Simulation summary

| compound | symmetry | case | measured | functional | remark | calculated minimum direct band gap [eV] |
|---|---|---|---|---|---|---|
| WSTe (001) surface | F-43m, #216 | 5.1 Å thin film | - | HSE12s | doubtful | 0.501 |
| NaBaAgSnSe4 (100) surface | I-4, #82 | 14.8 Å thin film | - | N12-SX | - | 2.083 |
| SnAu2F8 | P-1, #2 | 2D sheet, layer number N = 1 | - | r²SCAN+D3(BJ)-ATM | - | 2.096 |
| Mg2Cd3Te5 (100) surface | C2, #5 | 20.4 Å thin film | Cd0.6Mg0.4Te (alloy, F-43m): band gap 2.35 eV (film, 5 K) | HSE03 | - | 1.538 |